Compound, Symmetry, System, Theory, Cell volume per atom [Å³ per atom], experimental value
Ba2TaZrO6, P4/mmm, at 7.5 GPa, PBE+rVV10L, 14, -
trigonal ZrWC, "P3m1, #156", -1.5% biaxial strain in the (11-20) plane, PBE, 14, -
tetragonal HfMoN2, "P4/mmm, #123", -, MACE-MPA-0 (machine-learned potential), 11, -
orthorhombic Pd3Co3Si2, "Pmmm, #47", -, PBEsol, 12, -
TiZr2TaSi4, Pmm2, -, MACE-MPA-0 (machine-learned potential), 17, -
ZrTi5, P-6m2, +1% uniaxial strain along [11-20], PET-MAD-S 1.6 (machine-learned potential), 19, -
tetragonal lithium zinc phosphate (LiZnPO4), "I-4, #82", +2% uniaxial strain along [001], PET-OMat-S (machine-learned potential), 12, unstrained LiZnPO4 (Cc): volume = 11.97 Å³/atom (diffraction)
orthorhombic PbCd2SeTe2, "Imm2, #44", -, r2SCAN, 37, -
Ag3AuCu2Sn2, Amm2, -, PBE, 18, -
rhombohedral TiCu, "R-3m, #166", -, PET-OMat-S (machine-learned potential), 14, TiCu (P4/mmm): volume = 14.08 Å³/atom (diffraction)
orthorhombic Ag3Cu3SnSb, "Pmm2, #25", -, PET-OMAD-S (machine-learned potential), 16, -
hexagonal ordered LiIn0.5Ga0.5, "P6_3/mmc, #194", at 2 GPa, PBEsol, 19, -
tetragonal zirconium diselenide (ZrSe2), "P4_2/nmc, #137", at 2 GPa, MS2, 23, -
Ga2Al2SiO8, C2/m, +1.6% biaxial strain in the (001) plane, PET-MAD-S 1.6 (machine-learned potential), 10, -
double perovskite Ba2ScTaO6, -, -, PET-OMAD-S+D3(BJ) (machine-learned potential), 14, -
orthorhombic BaPbHf2O6, "Pmm2, #25", -, LDA, 14, -
orthorhombic LiC, "Immm, #71", +3% uniaxial strain along [001], PBE, 12, unstrained LiC (Immm): volume = 11.99 Å³/atom (diffraction)
rhombohedral AlGaO3, "R3c, #161", -, PBE, 9, -
Cu2InAlO4, P-3m1, -, r2SCAN+D3(BJ), 12, -
Co2Mg11, I-43m, -, SevenNet-l3i5 (machine-learned potential), 20, -
Hf4C3N, Pm-3m, -, PBEsol, 12, -
Ni8GeSi7, Pm, +1.5% biaxial strain in the (100) plane, PBEsol, 12, -
hexagonal InNbS4, "P-6m2, #187", +1% uniaxial strain along [11-20], PBE+D3(BJ), 20, -
tetragonal Cu3AuBr4, "I4/mmm, #139", -, PBE, 21, -
orthorhombic RuCo2PdSi8, "Pmmm, #47", at 16 GPa, PBE, 13, -
tetragonal Ta4VC5, "I4/mmm, #139", -, PET-OMAD-S (machine-learned potential), 11, -
monoclinic nickel thiophosphate (NiPS3), "C2/m, #12", +0.5% biaxial strain in the (001) plane, r2SCAN+rVV10, 19, -
monoclinic ordered Mg0.125Zn0.875O, "Pm, #6", +0.8% biaxial strain in the (010) plane, PET-OMat-S (machine-learned potential), 12, -
tetragonal Ba2CrSO6, "I4/mmm, #139", -, PBE+U, 13, -
monoclinic ordered Hf0.5Zr0.5I4, "P2, #3", -, PET-MAD-S 1.6+D3(BJ) (machine-learned potential), 40, -
tetragonal copper(I) vanadate (Cu3VO4), "I-42m, #121", at 2 GPa, PET-OMat-S (machine-learned potential), 12, -
tetragonal ordered Na2Mg0.5Cd0.5, "I422, #97", -, PBEsol, 31, -